DFT results

Task: estimate the r²SCAN result for K2CuSiO4 (Pca21).
Answer: ΔHf -2.03 eV per atom

Q: What does r²SCAN give for YV6S8 (P2/m)?
A: The ΔHf is -1.46 eV per atom.

Task: estimate the r²SCAN result for CuGaGe2N4 (I-4).
Answer: ΔHf -0.16 eV per atom

Task: estimate the r²SCAN+U result for Ba2ZnNiO5 (P-6m2).
Answer: ΔHf -1.99 eV per atom

Q: What does r²SCAN give for LiAlGe2P4 (I-4)?
A: The ΔHf is -0.36 eV per atom.

Task: estimate the r²SCAN+rVV10 result for LaAlN2 (I-42d).
Answer: ΔHf -1.48 eV per atom

Task: estimate the r²SCAN+U result for Li3Mg5Ti14Si2O32 (P1).
Answer: ΔHf -3.07 eV per atom

Task: estimate the r²SCAN result for InAl2N3 (Cmc21).
Answer: ΔHf -1.12 eV per atom

Task: estimate the r²SCAN+rVV10 result for SnIrTe (P21/c).
Answer: ΔHf -0.40 eV per atom

Q: What does HSE06+D3 give for SiPSe (Pnna)?
A: The ΔHf is -0.31 eV per atom.

Task: estimate the r²SCAN result for Zn3Ti2Se3S4 (P-3).
Answer: ΔHf -1.10 eV per atom

Task: estimate the r²SCAN result for Zr2Sn5Te2 (I4/mmm).
Answer: ΔHf -0.35 eV per atom

Task: estimate the r²SCAN result for LaGaTe2 (R-3m).
Answer: ΔHf -1.15 eV per atom

Q: What does r²SCAN+rVV10 give for Cu2HgSnS4 (I-42m)?
A: The ΔHf is -0.39 eV per atom.

Task: estimate the r²SCANh result for PdPtHf15Ti7O48 (Cmm2).
Answer: ΔHf -3.36 eV per atom

Task: estimate the r²SCAN result for antifluorite dicalcium silicide.
Answer: ΔHf -0.55 eV per atom
Experiment gives Ca2Si (Pnma) a formation enthalpy of -168 kJ/mol (powder, 298 K, Knudsen effusion mass spectrometry and microbalance).